When B1 aluminum nitride (uniaxially strained by -1% along [110]) is calculated with HSE12 (remark: doubtful), the electron effective mass is 0.39 mₑ.

When Fe6Si (space group R-3m) (at 5 GPa) is calculated with r2SCAN meta-GGA, the DOS within ~0.2 eV of E_F is 0.603 states/eV per atom, the electron spin polarization in an energy window around E_F is -36.39 % and the largest single-site spin moment (m_max) is 2.524 Bohr magnetons.

We ran DFT (PBEsol) on SnCu2Hf2SiAs2 (space group P-4m2, no. 115) and found that its ΔH_f is -0.5 eV atom⁻¹.

When Zr4N4AtI3 (space group Amm2, no. 38) is calculated with r2SCAN+D3(BJ), the total energy with respect to the Fmm2-ordered phase is 0.478 meV atom⁻¹.

When InNi2AuSb (space group P3m1, no. 156) is calculated with HSE06 hybrid DFT, the DOS within ~0.2 eV of E_F is 0.290 states/eV per atom.

When body-centered cubic niobium (uniaxially strained by -3% along [001]) is calculated with rev-vdW-DF2, the DOS within ~0.2 eV of E_F is 1.542 states/eV per atom, the average electron speed at the Fermi level is 5.444 10⁵ m/s, the total energy per atom referenced to zero strain is 7.547 meV atom⁻¹ and the tension-positive uniaxial stress is -4.236 GPa.

We ran LAK on NbHfSrNaO6 (space group F-43m, no. 216) (biaxially strained by +3% in the (001) plane) and found that its theoretical lowest direct band-gap energy E_dir is 2.786 eV.

We ran DFT (PBEsol) on Zr3SiP (space group Cmcm, no. 63) and found that its mean atomic volume is 19 A^3/atom.

When C3I3N3 (space group R-3c) is calculated with HSE06+D3(BJ) (remark: doubtful), the directionally averaged hole effective mass (harmonic mean) is 2.862 mₑ.

We ran r2SCAN meta-GGA on RhMn (space group Pm-3m, no. 221) (parallel (FM) spin order) and found that its DOS within ~0.4 eV of E_F is 0.798 states/eV per atom, its electron spin polarization in an energy window around E_F is 63.28 % and its largest single-site spin moment (m_max) is 3.707 Bohr magnetons. Experiment gives RhMn (tetragonal CuAu (L1_0) type, P4/mmm) an ordered moment of 2.3 μB (for Mn, 77 K, neutron diffraction).

When Re2HfS3Se2Te (space group Cm, no. 8) ((001)-plane biaxial strain: -2.4%, cell clamped out of plane) is calculated with PBE0 (remark: doubtful: the step to a band edge, which was taken from another method's bands, may not hold here), the theoretical lowest direct band-gap energy E_dir is 2.159 eV.

When MgIn2S4 (space group R-3m) is calculated with r2SCAN+D3(BJ), the directionally averaged hole effective mass (harmonic mean) is 1.000 mₑ, the G_Hill is 18.19 GPa, the Young's modulus (Voigt–Reuss–Hill average) is 47.23 GPa, the C11 is 89.06 GPa and the C12 is 37.87 GPa.

We ran MACE-MPA-0+D3(BJ) (machine-learned potential) on C4H9N7 (space group P21/m, no. 11) (under 6 GPa pressure) (remark: doubtful: it relaxed to a cell whose proportions differ from the given one's by over 8%) and found that its mean atomic volume is 8 A^3/atom. Experimentally, C4H9N7 (P21/m) at ambient pressure has a volume of 9.42 Å³/atom (273 K, diffraction).

We ran DFT (PBEsol) on Ca2BiInS5 (space group Cmc21) (at 6 GPa) and found that its mean atomic volume is 21 A^3/atom.

When TaSc2N3O (space group Immm, no. 71) is calculated with HISS, the theoretical lowest direct band-gap energy E_dir is 1.707 eV and the directionally averaged hole effective mass (harmonic mean) is 0.608 mₑ.

When Hg4Ba3Ge2 (space group C2/m, no. 12) is calculated with WC (remark: doubtful: it includes the strain energy of another functional's geometry), the ΔH_f is -0.6 eV atom⁻¹.

When SrIr2Si2 (space group I4/mmm) is calculated with r2SCAN meta-GGA, the ΔH_f is -1.0 eV atom⁻¹.

We ran DFT (PBEsol) on germanium diselenide (space group I-42d, no. 122) ((001)-plane biaxial strain: +2.4%, cell clamped out of plane) and found that its directionally averaged hole effective mass (harmonic mean) is 0.424 mₑ, its total energy per atom referenced to zero strain is 2.109 meV atom⁻¹ and its average in-plane normal stress (+ tensile, − compressive) is 0.726 GPa.

When Sc4CSeS2 (space group P-1) is calculated with DFT (PBEsol), the DOS within ~0.4 eV of E_F is 0.321 states/eV per atom, the G_Hill is 78.08 GPa, the Young's modulus (Voigt–Reuss–Hill average) is 190.3 GPa, the total energy with respect to the Cmmm-ordered phase is 30.64 meV atom⁻¹, the Voigt-Reuss-Hill Poisson ratio ν_VRH is 0.219 and the longitudinal acoustic velocity (polycrystalline average) is 7.186 km s⁻¹.

When Al2Ga2SbAs3 (space group P3m1, no. 156) is calculated with MACE-MPA-0 (machine-learned potential), the G_Hill is 28.95 GPa, the Young's modulus (Voigt–Reuss–Hill average) is 75.33 GPa, the C11 is 101.2 GPa, the C12 is 46.45 GPa, the C13 is 35.92 GPa and the C33 is 129.7 GPa.

We ran MACE-MPA-0 (machine-learned potential) on Ti3Ag3Au (space group Amm2) and found that its mean atomic volume is 17 A^3/atom.

When Ga2CuHf (space group Cmcm, no. 63) is calculated with DFT (PBEsol) (remark: without LO-TO splitting), the highest optical phonon frequency at Γ is 258 cm⁻¹.

We ran MACE-MPA-0 (machine-learned potential) on Sn2Fe3 (space group R-3m, no. 166) (biaxially strained by -3% in the (0001) plane) and found that its mean atomic volume is 16 A^3/atom.

When GaAsO3 (space group R3m, no. 160) is calculated with MACE-MPA-0 (machine-learned potential) (remark: doubtful: the cell is unstable against strain in DFT), the C11 is 191.2 GPa, the C12 is 105.5 GPa, the C13 is 18.86 GPa, the C33 is 103.7 GPa and the C44 is 2.58 GPa.